DFT results

With DFT (PBE), we obtain for Ti$_2$BiAlO$_6$ [P4/mmm] (under 10 GPa pressure) a theoretical band-gap energy of 0.00 eV.

Calculations on TiNbN2 [P4/mmm] (+0.75% biaxial strain in the (001) plane) with DFT (PBE) yield a theoretical band-gap energy of 0.00 eV.

Calculations on wurtzite AlAs ((0001) plane strained biaxially by -1.5%) with GW (G0W0@PBE) yield a theoretical band-gap energy of 2.25 eV. When unstrained AlAs (phase not stated) is measured, the band gap is 2.2 eV (at 0 or 4 K).

With HSE06@PBE, we obtain for trigonal Cs$_3$Sb$_2$Br$_9$ [P$\bar{3}$m1] a theoretical band-gap energy of 2.60 eV. Experiment gives it an optical gap of 2.31 eV (layered vacancy-ordered perovskite, powder, UV-vis reflectance).

With PBEsol0, we obtain for Cd$_3$SeTe$_2$ [Imm2] a theoretical band-gap energy of 2.00 eV.

With vdW-DF-C09, we obtain for TiSi$_6$C$_7$ [R3m] (ε_[0001] = +1.5%, uniaxial) a theoretical band-gap energy of 0.72 eV.

With GW (G0W0@PBE), we obtain for YNbO4 [P-4m2] (at 8 GPa) a theoretical band-gap energy of 2.70 eV. Experiment gives YNbO4 (monoclinic fergusonite, C2/c) at ambient pressure a band gap of 4.55 eV (powder, UV-vis diffuse reflectance).

With GFN1-xTB (tight binding), we obtain for an atomically thin sheet of Nb$_2$WMoS$_6$Se$_2$ (under an in-plane biaxial strain of +0.75%) (remark: doubtful: so small a gap may close between the k-points) a theoretical band-gap energy of 0.02 eV.

Calculations on Pb$_2$ZnF$_6$ [I4/mmm] (under 7.5 GPa pressure) with DFT-LDA yield a theoretical band-gap energy of 3.75 eV.

With DFT (PBEsol), we obtain for WN [P$\bar{6}$m2] (cell parameters taken from NbN) a theoretical band-gap energy of 0.00 eV.

With r2SCAN meta-GGA, we obtain for WMoS4 [P-6m2] (+2.4% biaxial strain in the (0001) plane, other dimensions held) a theoretical band-gap energy of 0.57 eV. Measurements on unstrained WMoS4 (alloy, P63/mmc) find a band gap of 1.4 eV (photoluminescence at ambient conditions).

With DFT (PBE), we obtain for PbSi$_2$CGe$_2$ [P3m1] a theoretical band-gap energy of 0.00 eV.

Calculations on CrNb$_2$N$_3$ [I4/mmm] with DFT (PBE) (remark: not the ground state) yield a theoretical band-gap energy of 0.00 eV.

Calculations on Hf$_4$S$_7$Se [P3m1] ((0001) plane strained biaxially by -1.5%) with PBE+D3(BJ) yield a theoretical band-gap energy of 0.60 eV.

Calculations on HfTiMo$_2$C$_4$ [C2/m] with vdW-DF2 yield a theoretical band-gap energy of 0.00 eV.

Calculations on NbCl4 [C2/m] (at 0.5 GPa) with optB88-vdW yield a theoretical band-gap energy of 0.95 eV.

Calculations on ZrPtGe [F-43m] (at 6 GPa) with GW (G0W0@PBE) yield a theoretical band-gap energy of 1.74 eV.

With DFT (PBEsol), we obtain for HfZrS$_4$ [I$\bar{4}$m2] a theoretical band-gap energy of 0.22 eV.

Calculations on 1T-HfS$_2$ [P$\bar{3}$m1] ((0001) plane strained biaxially by -1.5%) with PBE+D3(BJ) yield a theoretical band-gap energy of 0.74 eV. Experimentally, unstrained HfS2 (P-3m1) has a band gap of 1.96 eV (indirect).

With DFT (PBEsol), we obtain for Mn2FePtPd4 [Pmm2] (on the lattice of Mn2FePtNi4) a theoretical band-gap energy of 0.00 eV.

With DFT (PBE), we obtain for orthorhombic MgSiN$_2$ (cell parameters taken from MnSiN$_2$) a theoretical band-gap energy of 4.40 eV. Experimentally, unstrained MgSiN2 (wurtzite-type superstructure, orthorhombic, Pna21) has a band gap of 5.6 eV (powder, X-ray absorption and emission spectroscopy).

With vdW-DF-cx, we obtain for SnGePb$_3$ [Cm] a theoretical band-gap energy of 0.00 eV.

Calculations on InGa$_2$Al$_3$N$_6$ [P3m1] with HSE06@PBE yield a theoretical band-gap energy of 2.34 eV.

Calculations on MgZn2O3 [Cc] with DFT (PBEsol) yield a theoretical band-gap energy of 1.54 eV. In the lab, MgZn2O3 (alloy, P63mc) shows a band gap of 3.99 eV (film, optical transmission).